Formula & Space group & Case & Theory & Remark & Highest Γ-point phonon frequency [cm^-1] & measured \\
\hline
4H-ZnS & P63mc & +1.2% biaxial strain in the (0001) plane & PBE & without LO-TO splitting & 320 & unstrained ZnS (F-43m): highest zone-centre phonon 278 cm⁻¹ (at 16 K, by Raman scattering) \\
trigonal ordered Ga₀.₅Al₀.₅P₀.₅As₀.₅ & P3m1 & -1% biaxial strain parallel to (0001) & PBEsol & without LO-TO splitting & 432 & - \\
WPBr & - & 2D form & PBEsol & without LO-TO splitting & 354 & - \\
trigonal SiC & P3m1 & +2% [0001] uniaxial strain & PBEsol & without LO-TO splitting & 889 & unstrained SiC (3C (zinc blende), F-43m): highest zone-centre phonon 797.5 cm⁻¹ (292 K, FTIR reflectance) \\